According to BLYP, zinc-blende AsGa (uniaxial strain ∥ [001]: +3%) has a calculated band gap of 0.00 eV. When unstrained AsGa (F-43m) is measured, the band gap is 1.43 eV (bulk).

At the PET-OMat-S (machine-learned potential) level, CNNb2Ti6 (space group Fm-3m, cubic) shows a compression modulus of 158 GPa.

According to PET-MAD-S 1.6 (machine-learned potential), B6MoW2 (space group R-3m, rhombohedral) (remark: doubtful: the cell and its end members may not have kept one structure) has a ΔE_mix vs. P6/mmm MoB2 and P6/mmm WB2 of -0.212 meV/atom.

At the r2SCAN level, ZnS (space group P63mc) (+3% biaxial strain in the (0001) plane) shows a volume per atom of 20.4 Å³/atom. As measured, unstrained ZnS (16-layer polytype, P63mc) has a volume of 19.78 Å³/atom (diffraction).

At the PBEsol level, Ba2LaNbO6 (space group C2/m, monoclinic) (uniaxial strain ∥ [100]: +1%) (remark: without LO-TO splitting) shows a maximum zone-center phonon frequency (no LO-TO splitting) of 750 cm⁻¹.

According to r2SCAN, VNi (space group P21/m) has a formation energy of -0.16 eV per atom.

According to MACE-MPA-0 (machine-learned potential), AgCuGa2La (space group I-4m2, tetragonal) has a G_Hill of 24.69 GPa, an E_VRH of 66.28 GPa, an elastic constant C11 of 109.9 GPa, an elastic constant C12 of 36.61 GPa, an elastic constant C13 of 62.99 GPa and an elastic constant C33 of 85.79 GPa.

At the PBEsol level, MoPt2 (space group I4/mmm, tetragonal) (remark: without LO-TO splitting) shows a maximum zone-center phonon frequency (no LO-TO splitting) of 174 cm⁻¹.

According to PET-MAD-S 1.6+D3(BJ) (machine-learned potential), Hf2PtS4Se2 (space group C2/m) has a volume per atom of 22.3 Å³/atom.

According to r2SCAN, Al3Ir2NiTi3 (space group P-62m, hexagonal) has a unit-cell parameter a of 7.112 Å, a c of 3.020 Å, a density of 8.380 g/cm³ and a mean nearest-neighbour (NN) spacing of 2.547 Å.

According to PET-OMat-S+D3(BJ) (machine-learned potential), c-AsB (shear strain of +3.6% between the [110] and [001] directions) has a lattice thermal conductivity (κ_xx + κ_yy + κ_zz)/3 at 300 K of 1094 W/m·K and an isotropic average of the lattice thermal conductivity tensor at 300 K in the absence of isotopic disorder of 1239 W/m·K. Experiment gives unstrained AsB (zincblende, F-43m) a thermal conductivity of 1300 W/(m K) (single crystal, 298 K).

According to r2SCAN+D3(BJ), Bi4S3Sb2 (space group P-3m1, trigonal) ((0001) biaxial strain, ε = +0.75%) has a volume per atom of 28.5 Å³/atom.

According to HSE06+BSE, LaPbSbO6 (space group P312) (+2% biaxial strain in the (11-20) plane, other dimensions held) has an index of refraction at 589 nm (excitons included) of 2.125.

At the SevenNet-0 (machine-learned potential) level, WFe5 (space group P-62m) shows a volume per atom of 11.8 Å³/atom.

According to LDA, As2Mo (space group C2/m, monoclinic) has an average DOS within approximately ±0.2 eV of the Fermi level of 0.343 states/eV per atom.

At the r2SCAN level, AuCuO2 (space group R-3m, rhombohedral) shows a lowest zone-centre optic mode frequency (negative when imaginary) of -38.79 cm⁻¹.

According to PBEsol, Cu2In4Ni (space group I4/mmm, tetragonal) has an average DOS within approximately ±0.2 eV of the Fermi level of 0.301 states/eV per atom, a G_Hill of 37.17 GPa, an E_VRH of 98.45 GPa, an elastic constant C11 of 130.1 GPa, an elastic constant C12 of 82.67 GPa and an elastic constant C13 of 73.64 GPa.

At the HSE06 level, AlN4Sc3 (space group I4/mmm, tetragonal) shows a calculated band gap of 1.41 eV.

At the PBEsol level, Zn4S2SeTe (space group I-4) shows a volume per atom of 21.9 Å³/atom.

At the WC level, AuCdCsSe2 (space group Cmme, orthorhombic) shows a hole effective mass (harmonic mean over directions) of 0.599 m0.

At the PET-OMAD-S (machine-learned potential) level, AgAl3IrMo3 (space group P3m1, trigonal) shows a formation energy of -0.03 eV per atom.

At the HSE06 level, CeCuAl3 (space group Fmm2) shows a net magnetic moment μ of 0.20 Bohr magnetons per atom.

According to rVV10, 1T-PdSe2 has an average DOS within approximately ±0.4 eV of the Fermi level of 0.436 states/eV per atom.

According to r2SCAN, InLa (space group Imma, orthorhombic) has a volume per atom of 30.3 Å³/atom.